Computed values

| Formula | Symmetry | System | measured | Theory | Remark | ω_max(Γ) [cm-1] |
|---|---|---|---|---|---|---|
| Co2Ta3W | Fmm2 | (001) plane strained biaxially by -0.75% | - | EAM (force field) | without LO-TO splitting | 324 |
| Ti2InO | P63/mmc | - | - | r2SCAN | without LO-TO splitting | 457 |
| GaIn2N3 | Imm2 | - | - | r2SCAN | without LO-TO splitting | 630 |
| In3Rh4Ti | P4/mmm | - | - | HSE06 | without LO-TO splitting | 245 |
| Ba2O5RbTa | Immm | (010) plane strained biaxially by +1.6% | - | PBEsol | without LO-TO splitting | 662 |
| In2Pt3Sr | P6/mmm | - | - | rev-vdW-DF2 | without LO-TO splitting | 210 |
| Hg2MgS3 | Cc | under uniaxial strain of +3.6% in the [010] direction, other dimensions fixed | - | HSE06 | without LO-TO splitting | 317 |
| Al2GaInNSb3 | Amm2 | - | - | vdW-DF2 | without LO-TO splitting | 864 |
| cinnabar mercuric telluride | - | applied [11-20]–[0001] shear of +3.6% | HgTe (zinc blende, F-43m): highest zone-centre phonon 116 cm⁻¹ (film, 1.5 K, resonant Raman scattering) | optB88-vdW | without LO-TO splitting | 160 |
| AcLaS2Se2Tl2 | P2/m | - | - | PBEsol | without LO-TO splitting | 223 |
| WH | P63/mmc | -3% biaxial strain in the (0001) plane | - | PBEsol | without LO-TO splitting | 1111 |
| BaVN3 | Cmcm | at 4 GPa | - | HSE06 | without LO-TO splitting | 1234 |
| AgRhS2 | R3m | - | - | SevenNet-l3i5 (machine-learned potential) | without LO-TO splitting | 325 |
| sodium bisulfide (NaHS) | P21/m | - | - | CAM-B3LYP | without LO-TO splitting | 2709 |
| CNVW3 | Imm2 | - | - | r2SCAN | without LO-TO splitting | 736 |
| BaZnGa3 | I-4m2 | - | - | PET-MAD-S 1.6 (machine-learned potential) | without LO-TO splitting | 179 |
| RbCN | Pmmn | - | - | r2SCAN | without LO-TO splitting | 2160 |
| ZrPtPdZn | I-4m2 | - | - | PET-OMat-S (machine-learned potential) | without LO-TO splitting | 200 |
| Ti2TaN3 | I4/mmm | - | - | PET-OMAD-S (machine-learned potential) | without LO-TO splitting | 615 |
| lead(II) telluride (PbTe) | P63/mmc | [11-20] axis strained uniaxially by -0.8% | unstrained PbTe (Fm-3m): highest zone-centre phonon 31.69 cm⁻¹ (300 K, zone-centre TO phonon) | GAM | without LO-TO splitting | 95 |
| rhenium ditelluride (ReTe2) | P-6m2 | - | - | rVV10 | without LO-TO splitting | 207 |
| Cd2Sc | P6/mmm | using the ScZn2 cell parameters | - | LDA | without LO-TO splitting | 305 |
| tellurium dioxide (TeO2) | C2 | at 3 gigapascals | TeO2 (P43212) at ambient pressure: highest zone-centre phonon 786 cm⁻¹ (single crystal, 85 K, Raman scattering) | r2SCAN | without LO-TO splitting | 772 |
| Cs2N3I | P4/mbm | - | - | PBEsol | without LO-TO splitting | 2154 |